formula & symmetry & case & method & remark & result & experiment \\
\hline
tetragonal ScZr$_9$In$_2$ & P4/mmm & neutral Sc-on-In antisite (Sc$_\text{In}$), 24-site supercell & HISS & - & average DOS within approximately ±0.4 eV of the Fermi level 0.839 states/eV per atom & - \\
rhombohedral RbSbTe$_2$(11-20) & R3m & film thickness 6.7 Å & HSE06 & - & ionization energy 4.40 eV & - \\
tetragonal NbNiSi & P4/nmm & - & r2SCAN+rVV10 & - & computed VBM–CBM gap 0.00 eV & - \\
beta-RbSiH$_3$(010) & - & film thickness 13.4 Å & r2SCAN & - & γ$_{surf}$ 0.16 J/m² & - \\
ScZnGaO4 & R3m & N substituting for O (next to 3 Sc and 1 Zn), 1 in 16 & SevenNet-l3i5 (machine-learned potential) & - & ΔE$_{sub}$ 5.21 eV & - \\
dicesium cerium hexachloride & Fm$\bar{3}$m, no. 225 & - & r2SCAN & - & cell volume per atom 34.1 Å^3/atom & Cs2CeCl6 (P-3m1): volume = 32.48 Å³/atom (diffraction) \\
orthorhombic Nb$_2$MoGe$_6$ & C222 & - & PET-OMat-S (machine-learned potential) & - & cell volume per atom 16.2 Å^3/atom & - \\
K2NaI3 & Immm & neutral K vacancy, 30-atom cell, from the pure elements & WC & doubtful: it includes the strain energy of another functional's geometry & ΔE$_f$ 4.32 eV & - \\
orthorhombic Pt$_7$Cu$_5$ & Pmm2 & neutral H interstitial (H$_\text{i}$), 36-site supercell & r2SCAN & - & average DOS within approximately ±0.4 eV of the Fermi level 0.668 states/eV per atom & - \\
monoclinic In$_2$Al$_3$P$_4$Sb(010) & Cm & film thickness 8.2 Å & mBEEF & - & ionization energy 5.79 eV & - \\
chalcopyrite InGaSb$_2$(110) & - & film thickness 11.2 Å & HSE06 & - & electron affinity χ 3.80 eV & - \\
CaSb2F12 & P-1 & sheet, 1 layer & r2SCAN+rVV10 & - & cleavage energy 0.26 J/m² & - \\